Simulation summary

TaAl<sub>2</sub>NaN<sub>4</sub> in R-3m by r²SCAN => magnetic moment 0.00 μB/atom
YNaRb<sub>2</sub>Sb<sub>2</sub> in P-4m2 by HSE => theoretical VBM–CBM gap 1.91 eV
Nb<sub>3</sub>Te<sub>4</sub> in P6<sub>3</sub>/m by a learned potential, at 300 K with vibrations, on a structure that the potential relaxed and DFT didn't => V(300 K) from an ML potential including phonons 25.69 A^3/atom; vs expt.: volume = 25.69 Å³/atom (diffraction)
Cs2MgH4 in Pnma by r2SCAN+rVV10 => magnetic moment 0.00 μB/atom
Li2ThN2 in P-3m1 by r2SCAN, of the electrons alone, at long wavelengths => refraction index 2.491, linear birefringence 0.362
ErPO4 in I41/amd by r²SCAN => crystallographic density D<sub>x</sub> 6.25 g/cm³, decomposition energy ΔE<sub>d</sub> (compound minus competing phases) -177 meV atom⁻¹
WSrBa<sub>2</sub>O<sub>6</sub> in C2/m by r2SCAN, harmonic => lowest Γ-point optical phonon frequency (r2SCAN, negative if imaginary) 59 cm-1, max. phonon frequency at q = 0 (r2SCAN, without NAC) 813 cm-1, DFT (r2SCAN) frequency of the lowest-lying period-doubling lattice mode (imaginary taken as negative) -21 cm-1, frequency of the most unstable phonon mode from r2SCAN (negative, or 0 if all modes are stable) -21 cm-1, highest phonon frequency calculated with r2SCAN 814 cm-1
MoLaSbO<sub>6</sub> in P-42<sub>1</sub>m by r²SCAN => magnetic moment 0.00 μB/atom